ZnCd2HgSe4 (#121) by r2SCAN => G 18 GPa, tensile modulus 48 GPa
Ni4VO8PF2 (#14) by r²SCAN+U => G 47 GPa, tensile modulus 125 GPa
SrThP2 (I41/amd) by r²SCAN+rVV10 => G 47 GPa, tensile modulus 117 GPa
Hg5Te4Se (#160) by r²SCAN+rVV10 => G 13 GPa, tensile modulus 35 GPa
AlGaO3 (#148) by r2SCAN => G 127 GPa, tensile modulus 325 GPa
BiB2S4 (P4/nnc) by r2SCAN => G 30 GPa, tensile modulus 72 GPa
pyrochlore scandium disilicate (#227) by r²SCAN+rVV10 => G 168 GPa, tensile modulus 418 GPa; vs measured: Sc2Si2O7 (beta (type C), C2/m): Young's modulus 229 GPa (ceramic, 300 K, nanoindentation)
Y3S3Cl (#221) by r2SCAN => G 44 GPa, tensile modulus 112 GPa
AgCuSb2Se4 (P21/m) by r2SCAN => G 16 GPa, tensile modulus 42 GPa
Ga2HgSi6S2 (#164) by r²SCAN+rVV10 => G 26 GPa, tensile modulus 65 GPa
Be4SiAs2Se3 (I-4m2) by r2SCAN => G 59 GPa, tensile modulus 143 GPa
MgGe3P2 (#119) by r2SCAN => G 39 GPa, tensile modulus 100 GPa
Co14FeGe (#123) by r2SCAN => G 78 GPa, tensile modulus 206 GPa
AlScY2O (#123) by r2SCAN => G 60 GPa, tensile modulus 147 GPa
Ag3PTe4 (Pmn21) by r²SCAN+rVV10 => G 12 GPa, tensile modulus 33 GPa
CrB-type strontium monogermanide by r²SCAN+rVV10 => G 32 GPa, tensile modulus 77 GPa
Ta2V3Si (P63/mmc) by r2SCAN => G 77 GPa, tensile modulus 205 GPa
SnAlF5 (#4) by r2SCAN => G 24 GPa, tensile modulus 60 GPa
In8SbP7 (#156) by r²SCAN+rVV10 => G 31 GPa, tensile modulus 81 GPa
ZnBe4Te5 (R3m) by r²SCAN+rVV10 => G 38 GPa, tensile modulus 93 GPa
IrLa4O7 (#12) by r2SCAN => G 53 GPa, tensile modulus 139 GPa
Cu5S2Cl3 (#8) by r2SCAN => G 14 GPa, tensile modulus 40 GPa
Sm2B4O9 (#2) by r2SCAN => G 89 GPa, tensile modulus 224 GPa
GaAlN2 (P3m1) by r²SCAN+rVV10 => G 122 GPa, tensile modulus 306 GPa
Pd6PH2 (#51) by r2SCAN => G 47 GPa, tensile modulus 129 GPa
RbNa2As (Fm-3m) by r²SCAN+rVV10 => G 14 GPa, tensile modulus 35 GPa
HfTiNb2 (F-43m) by r2SCAN => G 27 GPa, tensile modulus 75 GPa
Rh3Ge2 (#164) by PBEsol => G 74 GPa, tensile modulus 197 GPa
MnTl2TeO6 (#163) by r2SCAN => G 20 GPa, tensile modulus 48 GPa
nickel metavanadate (#15) by r²SCAN+U => G 36 GPa, tensile modulus 92 GPa
Sn7GaCu8Mg8 (#216) by r2SCAN => G 39 GPa, tensile modulus 100 GPa
OsAl2 (P6222) by r2SCAN => G 127 GPa, tensile modulus 316 GPa